Compound	Symmetry	System	Method	Remark	Result	lab value
Co8NiAg	P3m1	-	GGA-PBEsol	-	volume per atom 11.1 Å3/atom	-
ordered Ge0.875Si0.125	P-4m2	ε_biax = -0.8% in the (001) plane	r2SCAN meta-GGA	-	elastic strain energy 1.496 meV per atom; average of the two in-plane principal stresses (tension taken as positive) -1.086 GPa	-
BaCaAsBr	R-3m	-	DD-r2SCANH	-	calculated E_gap 3.40 eV	-
Pb2Zn5SeTe6	R3m	-	BEEF-vdW	doubtful: it includes the strain energy of another functional's geometry	E_f -0.20 eV/atom	-
Sr2IrO4 (distrontium iridium tetroxide)	I4/mmm	-	MACE-MPA-0 (machine-learned potential)	-	volume per atom 14.3 Å3/atom	Sr2IrO4 (I41/acd): volume 13.89 Å³/atom (diffraction)
Sr2RuCuZn6	C2/m	-	PET-MAD-S 1.6 (machine-learned potential)	-	lowest Γ-point phonon frequency excluding acoustic modes (imaginary reported as negative) 51.65 cm-1	-
C4H10Cl2N10Zn	C2/c	+1.2% biaxial strain in the (001) plane	rVV10	doubtful	directional harmonic mean hole mass ⟨1/m_h*⟩⁻¹ 7.053 m_e	-
ordered Mg0.4Hg0.6Te	I-4m2	ε_biax = +1.6% in the (001) plane	HSE06 hybrid DFT	-	length of lattice vector a 4.701 Å; c-axis length 31.71 Å; density ρ 6.107 g/cc; mean NN distance 2.825 Å; min. Te–1NN distance 2.807 Å; first-shell Te bond distance (max.) 2.857 Å	-